First-principles data

When monoclinic ordered Mg0.25Hg0.25Zn0.5Te0.75Se0.25 (Cm) is calculated with r²SCAN, the volume is 30 A^3/atom.

We ran r2SCAN+rVV10 on MnSeTe (P3m1) and found that its minimum optical phonon frequency ω_min at the Γ point (imaginary modes negative) is 106.7 cm⁻¹.

When tetragonal Ag1 Ga1 Zr4 (I422) (-2.4% [100] uniaxial strain) is calculated with HISS, the density of states within about 0.2 eV of the Fermi energy is 0.831 states/eV per atom.

When NbPd4 (I4/m) is calculated with PET-OMat-S (machine-learned potential), the bulk modulus B is 185 GPa.

We ran B3LYP on tetragonal In3 P2 Sb1 (I-4m2) and found that its computed direct band gap is 0.833 eV.

We ran PBEsol on Mg2HgZnTe4 (R3m) and found that its electron band mass is 0.07 mₑ.

When orthorhombic ordered LaP0.8As0.2 (Immm) is calculated with PBEsol, the volume is 27 A^3/atom.

When rhombohedral C2 Mo1 V2 (R-3m) (keeping the ZrV2C2 lattice) is calculated with r²SCAN, the avg. NN distance r_NN is 2.072 angstrom and the average Mo-site bond length (6 nearest neighbors) is 2.248 angstrom.

We ran r2SCAN+rVV10 on rhombohedral Ag8 F6 S1 (R-3) (+1% equibiaxial strain in (10-10)) and found that its volume is 16 A^3/atom.

When orthorhombic Al2 Cd2 O5 (Ima2) is calculated with r²SCAN, the minimum optical phonon frequency ω_min at the Γ point (imaginary modes negative) is -93.62 cm⁻¹, the one-third of the trace of the high-frequency dielectric tensor is 3.864 and the polarization-averaged long-wavelength refractive index is 1.966.

When tetragonal VIr is calculated with HSE06, the density of states within about 0.2 eV of the Fermi energy is 0.771 states/eV per atom and the average electron speed at the Fermi level is 5.798 10⁵ m/s.

When SnAs (P63/mmc) is calculated with M06-SX (remark: doubtful), the average electron speed at the Fermi level is 13.42 10⁵ m/s.

We ran r2SCAN+D3(BJ) on tetragonal H2 Se1 Sr2 (I4/mmm) (shear strain of +6.75% between the [110] and [001] directions) and found that its minimum optical phonon frequency ω_min at the Γ point (imaginary modes negative) is 85.39 cm⁻¹, its one-third of the trace of the high-frequency dielectric tensor is 4.585 and its polarization-averaged long-wavelength refractive index is 2.141.

When triclinic Ge2 P3 Si1 (P-1) is calculated with r2SCAN+D3(BJ), the volume is 21 A^3/atom.

We ran PBEsol+DMFT on orthorhombic Mn2 Mo1 (Fmmm) and found that its largest long-lived d-shell local moment in the paramagnetic state is 2.359 μB and its max. instantaneous d moment is 2.957 μB.

We ran PBEsol on Hf2GaN (P63/mmc) and found that its minimum optical phonon frequency ω_min at the Γ point (imaginary modes negative) is 57.79 cm⁻¹.

We ran r²SCAN on rhombohedral Al3 Cu1 Nb1 Ta1 (R3m) (+2% [1-100] uniaxial strain) and found that its minimum optical phonon frequency ω_min at the Γ point (imaginary modes negative) is 119.9 cm⁻¹.

When tetragonal Ag2 In1 Sm1 (I4/mmm) is calculated with PBEsol+SOC, the density of states within about 0.4 eV of the Fermi energy is 2.147 states/eV per atom, the largest local magnetic moment (spin contribution) is 5.387 μB and the magnitude of the largest atomic orbital magnetic moment is 2.089 μB.

We ran PBEsol on Mg3ZnS4 (I-42m) (on the lattice of Mg3ZnSe4) and found that its minimum optical phonon frequency ω_min at the Γ point (imaginary modes negative) is 114.0 cm⁻¹, its one-third of the trace of the high-frequency dielectric tensor is 4.594, its polarization-averaged long-wavelength refractive index is 2.143 and its birefringence (n_e − n_o) is 0.002.

We ran LDA on PbS2 (P63mc) (remark: doubtful: it relaxed to a cell whose proportions differ from the given one's by over 8%) and found that its volume is 22 A^3/atom.

We ran HSE06 on Sc6O (P-31m) (at 2 GPa) and found that its minimum optical phonon frequency ω_min at the Γ point (imaginary modes negative) is 150.5 cm⁻¹.

We ran r²SCAN on cubic Ca6 O8 Sn1 (Fm-3m) and found that its minimum optical phonon frequency ω_min at the Γ point (imaginary modes negative) is 130.6 cm⁻¹, its κ_l,avg (300 K) is 9.379 W/m·K and its isotropic average of the lattice thermal conductivity tensor at 300 K in the absence of isotopic disorder is 9.507 W/m·K.

We ran r²SCAN on tetragonal Al7 Ba2 Mg1 (P-4m2) (remark: doubtful) and found that its density of states within about 0.2 eV of the Fermi energy is 0.262 states/eV per atom.

When cubic Cr1 Mn2 Ni1 (Fm-3m) (+2.4% equibiaxial strain in (001)) is calculated with LDA (remark: doubtful), the density of states within about 0.2 eV of the Fermi energy is 1.377 states/eV per atom, the average electron speed at the Fermi level is 1.833 10⁵ m/s, the spin polarization near the Fermi level is -41.71 %, the largest local magnetic moment (spin contribution) is 1.882 μB, the strain energy is 6.670 meV atom⁻¹ and the direction-averaged in-plane stress σ_ip (positive for tension) is 4.797 GPa.

When trigonal S6 Ta1 Ti1 V1 (P3m1) (keeping the TiSnTaS6 lattice) is calculated with rVV10, the magnetic moment is 0.1 μ_B/atom.

When rhombohedral Ba2 Bi1 Nb1 O6 (R-3) (+2% (0001) biaxial strain, out-of-plane dimension fixed) is calculated with HSE06, the computed bandgap energy is 3.3 eV. Measurements on Ba2 Bi1 Nb1 O6 (double perovskite, R-3) find a band gap of 2.8 eV (film, 300 K, UV-vis-NIR absorption).

When SrCuSn2Si (I4mm) is calculated with r²SCAN, the volume is 23 A^3/atom.

We ran SG4 on cubic YOH (F-43m) and found that its highest phonon frequency at q = 0 for the cell used in the calculation is 1078 cm⁻¹.

We ran r²SCAN on tetragonal Nb5 Ta2 Ti1 (I4/mmm) and found that its ρ(300 K) is 32 μΩ-cm.

We ran PET-OMat-S (machine-learned potential) on tetragonal Ge1 N2 Zn1 (I-42d) and found that its minimum optical phonon frequency ω_min at the Γ point (imaginary modes negative) is 162.1 cm⁻¹.

We ran PBEsol on rhombohedral Na1 Rh1 S1 Se1 (R3m) and found that its directionally averaged hole effective mass (harmonic mean) is 1.446 mₑ, its VRH shear modulus G is 25.37 GPa, its Hill-averaged Young's modulus is 67.30 GPa, its C11 is 132.2 GPa and its C12 is 49.45 GPa.

We ran r²SCAN on monoclinic Al2 Ba1 O4 (C2) (-1.2% [001] uniaxial strain) (remark: doubtful) and found that its strain energy is 1.379 meV atom⁻¹ and its uniaxial stress σ (positive in tension) is -2.449 GPa.